As measured, ZrGeO4 (I41/a) has a volume of 10.41 Å³/atom (diffraction). SevenNet-0 (machine-learned potential) predicts that ZrGeO4 in P21212 has a mean atomic volume of 11 Å³/atom. rigid-ion Morse (force field) predicts that Sn2GeSiO8 in Cmmm (remark: without LO-TO splitting) has a highest phonon wavenumber at q = 0 (without LO–TO splitting) of 932 cm⁻¹. PET-OMat-S (machine-learned potential) gives Co2Cu in I4/mcm (at a pressure of 9 GPa) a mean atomic volume of 11 Å³/atom. DFT (PBE) predicts that Cu3Al in Pmmn has a mean atomic volume of 13 Å³/atom. HSE06@PBE gives CdZnGe2O6 in R3 a calculated band gap Eg of 3.6 eV. optB88-vdW predicts that HfZr3O8 in Cmmm has an electron band mass of 0.85 m0. SCAN gives a 2D form of Ga4Te2SeS (remark: doubtful) an ionization potential of 5.6 eV. PET-OMat-S (machine-learned potential) predicts that W6AlSiC4 in P-6m2 has a mean atomic volume of 12 Å³/atom.